First-principles data

The (010) surface of Pt5PdGe2Si (space group Amm2) (5.7 Å film) was studied in r2SCAN+D3(BJ), where its DOS within ~0.2 eV of EF equals 0.534 states/eV per atom.

Hf2FeIr2CoGa2 (space group P-4m2) was studied in r²SCAN (remark: doubtful), where its DOS within ~0.4 eV of EF equals 0.279 states/eV per atom, its spin polarization near EF equals 4.51 % and its largest single-site spin moment (m_max) equals 1.412 μB.

A substitutional Sc impurity at the Zr site in I6RuZr (space group P31m) (1 out of 6) was studied in rVV10, where its computed largest eigenvalue gap in the neighborhood of the Fermi level equals 0.951 eV and its computed electronic gap between occupied and empty levels equals 0.000 eV.

Within GGA-PBEsol, a (100)-oriented slab of AsCoHfZr (ca. 10 Å thick, in the ordered crystal's own setting, outermost As sites occupied by P) is found to have a DOS within ~0.2 eV of EF of 0.689 states/eV per atom, a spin polarization near EF of 10.62 % and a largest single-site spin moment (m_max) of 0.085 μB.

The (11-20) surface of ZrNbAlC (space group P-6m2) (4.8 Å film) was studied in r2SCAN+rVV10, where its computed band gap Eg equals 0.00 eV.

Within r2SCAN+SOC, a substitutional Ge impurity at the Al site (site 4 of 6) in Al6IrNi4Pt (space group P1) (1 out of 18) (remark: doubtful: it includes the strain energy of another functional's geometry) is found to have a substitution energy E_sub of 1.73 eV.

Within BEEF-vdW, a substitutional Ga impurity at the B site (3-fold site) in B3Ru2 (space group P63/mmc) (doped with 16.7% gallium) is found to have a DOS within ~0.4 eV of EF of 0.305 states/eV per atom.

BeMgP4Si2 (space group I-4) was studied in HSE, where its V/N equals 18.6 Å³ per atom.

Within HSE, Sr4LiAg3Te4F4 (space group I-42m) is found to have a mixing enthalpy with respect to P4/nmm SrLiTeF and P4/nmm SrAgTeF of -3.972 meV/atom.

Within r2SCAN+SOC, a substitutional Au impurity at the Pt site in PtTe5 (space group Cmmm) (1 out of 6) (remark: doubtful: it includes the strain energy of another functional's geometry) is found to have a substitution energy E_sub of 0.76 eV.

ordered CuCoCl3I0.5Br0.5 (space group P1) was studied in r²SCAN (remark: doubtful: it includes the strain energy of another functional's geometry), where its mixing enthalpy with respect to P1 CuCoCl3I and P1 CuCoCl3Br equals 0.485 meV/atom.

CuLa3O6 (space group P2/m) was studied in MACE-MPA-0+D3(BJ) (machine-learned potential), where its V/N equals 14.9 Å³ per atom.

Ag3Cu5Ti (space group Imm2) was studied in PET-OMat-S (machine-learned potential), where its E_form equals 0.10 eV per atom.

A neutral interstitial N atom in Mg15Si (space group P-6m2) (48-atom supercell) was studied in LDA, where its DOS within ~0.4 eV of EF equals 0.393 states/eV per atom.

The (110) surface of Rh4CoNi5 (space group C2/m) (10.5 Å film) was studied in GGA-PBEsol, where its WF equals 4.87 eV.

Ag substituting for Ni (site 3 of 5) in Ni12ZnSb3 (space group P4/mmm) (4.17% Ag) was studied in TM, where its DOS within ~0.4 eV of EF equals 0.776 states/eV per atom.

The (101) surface of Sc3Ir2Zn (space group P4/mmm) (6.1 Å film) was studied in MACE-MPA-0 (machine-learned potential), where its surface energy per unit area equals 1.69 J/m².

Within GGA-PBEsol, the (110) surface of La2CrGa6 (space group Fm-3m) (12.6 Å film) (remark: not the ground state) is found to have a magnetization M of 0.32 Bohr magnetons per atom.

When bulk Ag (Fm-3m) is measured, the band gap is 0 eV (a metal, no gap). the (311) Ag surface (t_film = 12.2 Å) was studied in HISS, where its computed band gap Eg equals 0.00 eV.

Within r²SCAN, Si4Ta3Ti (space group Cmc21) is found to have a Ta–neighbour distance averaged over the 7 closest atoms of 2.633 Å.

AsCu2S4Zn (space group I-42m) was studied in r²SCAN, where its length of lattice vector a equals 5.367 Å and its c lattice constant equals 10.71 Å.

Within r²SCAN, the (100) Ni2Si2Zr surface (space group I4/mmm) (t_film = 11.2 Å) is found to have a computed band gap Eg of 0.00 eV.

Rh3SiY2 (space group P63/mmc) was studied in HSE (remark: doubtful: it includes the strain energy of another functional's geometry), where its E_form equals -1.11 eV per atom.

Within LDA, a neutral Ir antisite on the Al site in Al3IrMg2 (space group P63/mmc) (36-atom cell, chemical potentials of the pure elements) (remark: doubtful: it includes the strain energy of another functional's geometry) is found to have an E_form of -0.86 eV.

The (001) surface of RbCuTe3 (space group C2/c) (3.8 Å film) was studied in r²SCAN, where its surface energy per unit area equals 0.23 J/m².

Within r²SCAN, a substitutional Mn impurity at the Cr site in Cr4HfW (space group F-43m) (1 out of 16) is found to have a substitution energy E_sub of 0.08 eV.

Within LDA+SOC, the (110) Al4CoCuRu2 surface (space group P4mm) (t_film = 4.2 Å) is found to have a DOS within ~0.2 eV of EF of 1.175 states/eV per atom and a largest single-site spin moment (m_max) of 0.030 μB.

Within r²SCAN, Te substituting for Se (next to 2 Hf and 1 V) in a sheet of HfVS2Se2 (1 in 12) (remark: doubtful) is found to have a WF of 5.96 eV.

Within GGA-PBEsol, a neutral As vacancy in RbMnAs (space group P4/nmm) (24-atom cell) (remark: doubtful: this method may have relaxed the cell to another structure than the given one) is found to have a DOS within ~0.4 eV of EF of 0.469 states/eV per atom, a spin polarization near EF of -1.61 %, a M_tot per cell of 0.545 μB and a largest single-site spin moment (m_max) of 3.642 μB.

Within HSEsol, ordered BaMg0.75Zn0.25Ge (space group Imm2) (remark: doubtful: it includes the strain energy of another functional's geometry) is found to have a mixing enthalpy with respect to P63/mmc BaZnGe and P63/mmc BaMgGe of 10.38 meV/atom.

Within LDA, Mg substituting for In (site 2 of 3) in In3PAs2 (space group P21) (1 in 12) (remark: doubtful: it includes the strain energy of another functional's geometry) is found to have a substitution energy E_sub of 0.03 eV.

Within HISS+SOC, the (010) surface of ZnSnAsSb (space group Cc) (12.9 Å film) is found to have a computed direct band gap of 1.252 eV.